Calculated properties

r²SCAN run on Ba7Ir6O19 [C2/m] finished: computed direct band gap = 0.28 eV
HSE run on RuSn [P2_13] finished: computed direct band gap = 0.54 eV, computed fundamental gap including spin–orbit effects = 0.34 eV
HSE run on BaCu2SnSe4 [Ama2] finished: computed direct band gap = 1.54 eV, computed fundamental gap including spin–orbit effects = 1.47 eV; vs measured: band gap = 1.72 eV (orthorhombic), band gap = 1.72 eV (powder)
HSE run on LiInP2O7 [P21] finished: computed direct band gap = 6.21 eV, computed fundamental gap including spin–orbit effects = 6.18 eV, mass per unit volume = 3.48 g/cm3, ΔE vs. competing phases = -29 meV per atom; vs measured: density = 3.58 g/cm³ (monoclinic, calculated from lattice parameters)
HSE06+D3 run on CdGaAsS [Pca2_1] finished: computed direct band gap = 1.83 eV, mass per unit volume = 5.19 g/cm3, ΔE vs. competing phases = 21 meV per atom
HSE run on wurtz-stannite Cu2ZnSiS4 finished: computed direct band gap = 2.68 eV; vs measured: smallest direct gap = 3.48 eV (wurtz-stannite, single crystal, E parallel to c, extrapolated to 0 K, piezoreflectance)
HSE run on 2H-SnS2 finished: computed direct band gap = 2.58 eV; vs measured: smallest direct gap = 2.88 eV (CdI2 type, single crystal, forbidden direct transitions, optical absorption)
r²SCAN run on Ag2MgGeS4 [I-4] finished: computed direct band gap = 1.72 eV
HSE run on LiInS2 [Pna21] finished: computed direct band gap = 3.36 eV; vs measured: band gap = 3.59 eV (298 K)
HSE06+D3 run on DySbTe3 [R3m] (remark: 4f levels left out) finished: computed direct band gap = 0.93 eV
HSE run on SrMg2UN4 [I-42m] finished: computed direct band gap = 1.66 eV
HSE run on BeSO4 [I-4] finished: computed direct band gap = 9.52 eV